Calculated properties

Q: What does r2SCAN give for rhombohedral PbSc₂B₂O₇ in R32, rhombohedral (+2% uniaxial strain along [0001])?
A: The volume is 16.9 Å³/atom.

Task: estimate the PBEsol result for tetragonal Pt₂NCl in P-4m2, tetragonal.
Answer: shear modulus (Hill average) 28.87 GPa, Young's modulus (Hill average) 81.34 GPa, elastic constant C11 197.9 GPa, elastic constant C12 91.09 GPa, elastic constant C13 136.3 GPa and elastic constant C33 261.0 GPa

Task: estimate the r2SCAN result for hexagonal Nb₃Se₄ in P6₃/m, hexagonal.
Answer: bulk modulus 77 GPa

Q: What does PBE give for orthorhombic Fe₃Nb₃Si₅Ge in Immm, orthorhombic?
A: The largest spin moment on one atom is 0.000 μB.

Experiment gives Mn3AlN (Pm-3m) a = 3.854 Å (polycrystal, 298 K, XRD).
Task: estimate the PBEsol result for antiperovskite Mn₃AlN in Pm-3m, cubic.
Answer: density 6.626 g/cm³, mean distance to the nearest neighbour 2.015 Å, lattice constant a 3.722 Å and mean distance from the Al site to its 12 nearest neighbours 2.632 Å

Task: estimate the PBEsol result for wurtzite ZnO in P63mc (+1.5% biaxial strain in the (0001) plane, other dimensions held).
Answer: energy relative to the unstrained cell 3.902 meV/atom and mean in-plane stress, positive in tension 4.680 GPa

Task: estimate the LAK result for hexagonal MgAg₂ in P6₃/mmc, hexagonal.
Answer: calculated band gap 0.00 eV

Q: What does PET-OMat-S (machine-learned potential) give for rhombohedral Hg₂Zn₃S₂Se₃ in R3m, rhombohedral (remark: without LO-TO splitting)?
A: The highest zone-center phonon frequency is 295 cm-1.

Q: What does PBEsol give for tetragonal InPS₄ in I-4, tetragonal?
A: The hole mass (harmonic mean over directions) is 0.783 m_e.

Task: estimate the LDA result for monoclinic As₅SbSe₄Te₅ in Cm, monoclinic.
Answer: volume 25.6 Å³/atom

Task: estimate the PET-OMat-S (machine-learned potential) result for rhombohedral Ga₃AlO₆ in R3, rhombohedral (+3% biaxial strain in the (0001) plane).
Answer: energy relative to the unstrained cell 23.03 meV/atom and mean in-plane stress, positive in tension 12.24 GPa

In experiments on unstrained BAs (zincblende, F-43m), the band gap is 1.83 eV (single crystal, UV-Vis transmission).
Q: What does HSE06@PBE give for c-BAs (-0.8% biaxial strain in the (001) plane)?
A: The calculated band gap is 1.75 eV.

Task: estimate the PBEsol+D3(BJ) result for InGaTe2 in R3m.
Answer: volume 30.8 Å³/atom

Q: What does PBEsol give for monoclinic TiPt₂NiSi₄ in Pm, monoclinic (remark: doubtful: it includes the strain energy of another functional's geometry)?
A: The formation energy is -0.60 eV/atom.

Task: estimate the rev-vdW-DF2 result for Ge2Au2Te5 in P-3m1 (-0.8% uniaxial strain along [1-100]).
Answer: energy relative to the unstrained cell 0.294 meV/atom and uniaxial stress, positive in tension -0.481 GPa

Q: What does r2SCAN+rVV10 give for ThCu2H2 in P6/mmm?
A: The volume is 12.1 Å³/atom.